DFT results

HgS (space group #59) by Stillinger-Weber (force field) -> volume 28.9 Å³ per atom [experiment: HgS (F-43m): volume = 25.05 Å³/atom (diffraction)]